HSE06 predicts that KBiRu2O6 (Imm2) (-4.5% uniaxial strain along [001]) has a magnetic moment of 0.40 μB/atom.
PBEsol gives GdCuSn (P6_3mc) (uniaxial strain ε = +2% along [1-100]) a magnetic moment of 2.37 μB/atom.
LDA (VWN) predicts that CrC (P-6m2) (cell parameters taken from WC) has a magnetic moment of 0.00 μB/atom.
HSE06 predicts that a 2D form of NiClI has a magnetic moment of 0.67 μB/atom.
PBE predicts that rhodochrosite (MnCO3) (R-3c) (-1% biaxial strain in the (10-10) plane) has a magnetic moment of 0.00 μB/atom.
vdW-DF-C09 gives Co2Rh (I4/mcm) (cell parameters taken from Co2Cu) a magnetic moment of 1.17 μB/atom.
Experiment gives Fe3Si (Fm-3m) a saturation moment per atom of 1.27 μB (D0_3, 6.5 K, bulk, prepared at 800 C). PBEsol gives D03 Fe3Si a magnetic moment of 1.20 μB/atom.
PBE gives CuPt2FeO4 (C2/m) (+1.5% (010) biaxial strain) a magnetic moment of 0.15 μB/atom.
PBEsol gives WFe (Cmmm) (-1% uniaxial strain along [001]) a magnetic moment of 0.00 μB/atom.
PBE gives CoNiZnSn (P4mm) (+2.4% (001) biaxial strain) a magnetic moment of 0.17 μB/atom.
PBEsol gives ScMn2Sb2 (P-3m1) ((0001) biaxial strain, ε∥ = +2.4%, ε⊥ = 0) a magnetic moment of 0.00 μB/atom.
TPSS gives VF2 (P4_2/mnm) (+1% (001) biaxial strain) a magnetic moment of 1.00 μB/atom.
vdW-DF2 predicts that AgCo (R-3m) has a magnetic moment of 0.84 μB/atom.
In experiments on Co2MnGa (cubic Heusler, Fm-3m) at ambient pressure, the saturation moment per atom is 1.01 μB. PBEsol predicts that full-Heusler Co2MnGa (at 4 GPa) has a magnetic moment of 1.02 μB/atom.
Experiment gives PrAlGe (I41md) a saturation moment per atom of 0.8167 μB (along c, 2 K, saturation magnetization). r2SCAN gives PrAlGe (I4_1md) a magnetic moment of 0.77 μB/atom.
PBEsol gives RhCoIr2 (C2/m) (remark: not the ground state) a magnetic moment of 0.46 μB/atom.
r2SCAN gives beta-Mn2V2O7 (+3% strain along [100], no Poisson relaxation) a magnetic moment of 0.91 μB/atom.
When MnPd2Ge (Fm-3m) is measured, the saturation moment per atom is 0.8 μB (L21, spontaneous magnetisation at 4.2 or 5 K). PBEsol predicts that full-Heusler MnPd2Ge has a magnetic moment of 1.02 μB/atom.
Measurements on unstrained Fe2O3 (α (hematite), R-3c) find a saturation moment per atom of 0.002 μB (in a saturating field, along perpendicular to [111], weak ferromagnetic moment of canted antiferromagnet). r2SCAN gives alpha-Fe2O3 (+3% (0001) biaxial strain) a magnetic moment of 0.00 μB/atom.
PBE+U gives Cr3Tl2Se6O18 (P1) a magnetic moment of 0.14 μB/atom.
PBEsol gives GdLaRu4Si4 (Cmmm) a magnetic moment of 0.71 μB/atom.
PBE predicts that TiTaO4 (I-4m2) (-2% uniaxial strain along [100]) has a magnetic moment of 0.13 μB/atom.
r2SCAN gives CsRb2MnF7 (P4/mbm) a magnetic moment of 0.27 μB/atom.
PBE+U gives Hg2NiNb2O8 (C2/c) a magnetic moment of 0.15 μB/atom.